DFT results

Formula	Symmetry	Case	Functional	Remark	Result	measured
intermetallic Co5Ga	C2/m	(11-2) facet	r2SCAN	-	work function 4.9 eV	-
Cu15B16HSe31S	P1	-	r²SCANh	-	volume 17 Å³/atom	-
scandium cobalt gallium germanide ScCoGa4Ge	P4/mmm	-	r2SCAN	-	energy of formation -0.4 eV/atom	-
CuBS2	Pna21	-	the study of doping limits (r²SCAN, against HSE06's band edges)	-	p-type doping limit above the valence-band top -0.57 eV; n-type doping limit below the conduction-band bottom 1.95 eV	-
HfSiAs	I4/mmm	-	r2SCAN	-	volume 18 Å³/atom	-
Sc3TeS	P21/m	-	r2SCAN	-	energy of the cheapest swap of two unlike atoms 2.74 eV	-
NaCu2AsSe4	I-42m	-	a learned potential, on a structure that the potential relaxed and DFT didn't	-	volume by a learned potential, on a structure that it relaxed and DFT didn't 23.01 Å³ per atom; formation energy by a learned potential, on a structure that it relaxed and DFT didn't -0.398 eV per atom; energy above rivals by a learned potential, on a structure that it relaxed and DFT didn't 27 meV per atom	-
barium arsenate	R-3m	-	DD-RSH-CAM	-	theoretical band gap by DD-RSH-CAM 8.31 eV	-
strontium iron titanium oxide Sr15Fe2Ti8O35	C2/c	-	r2SCAN	-	density 5.11 g/cm³; energy above competing phases 9 meV/atom; cohesive energy 6.08 eV/atom	-
K4(PO4)(OH)	P213	-	HSE06	-	theoretical least direct gap 5.11 eV	-
KNbTe2	P63/mmc	elements: metals	r²SCAN+rVV10	-	energy of the cheapest swap of two unlike atoms 4.55 eV	-
sodium yttrium orthosilicate	Pnma	(010) facet	the study of adsorption in HSE06 (starting from r²SCAN's structures)	-	adsorption energy of H by HSE06 0.90 eV	-
barium zinc germanide Ba4Zn4Ge19	R3c	(01-11) facet	r2SCAN	perhaps lowered by a distortion	surface energy 0.8 J/m2	-
lead nickel sulfide Pb15NiS32	I4	(112) facet, non-spin-polarized	r2SCAN	-	surface energy 0.3 J/m2	-
Ca2BN2H	P21/m	-	r2SCAN	-	volume 13 Å³/atom	Ca2BN2H (Pnma): volume = 14.04 Å³/atom (diffraction)
BaPd7ClF15	R3	-	r²SCAN0	-	energy of formation -1.9 eV/atom	-
rock salt tin selenide	-	-	PBEsol	-	energy of formation -0.4 eV/atom	SnSe (Pnma): formation enthalpy = -21.5 kcal/mol (298 K)
ordered Ta1.25Nb0.75O5	C2/m	-	r2SCAN	-	density 6.32 g/cm³; energy above competing phases 17 meV/atom; cohesive energy 7.14 eV/atom	-
corundum-type Mg4Ta2O9	P-3c1	-	r2SCAN	-	shear modulus 86 GPa; Young's modulus 219 GPa	-
beta-lithium sodium sulfate	-	-	r2SCAN	-	electronic permittivity by r2SCAN 2.25	-
tungsten hexaazide	P-3	-	derived from HSE06, and from the study of self-trapping (r²SCAN+rVV10, with the carrier's self-interaction removed), with any spin-orbit correction	-	theoretical band gap, with any spin-orbit shift, less the depth of the self-trapped hole's level 1.60 eV	-
magnesium manganese niobium nitride Mg4MnNbN6	C2	(10-1) facet	r2SCAN	-	surface energy 1.1 J/m2	-
barium gold arsenide BaAuAs	P63/mmc	-	r2SCAN	-	density 8.22 g/cm³; energy above competing phases -147 meV/atom; cohesive energy 3.86 eV/atom; states at Fermi level 0.04 per eV per atom	-
gadolinium titanate pyrochlore	-	-	r2SCAN	-	density 6.58 g/cm³; cohesive energy 6.98 eV/atom	density = 6660 kg/m³, or 6.66 g/cm³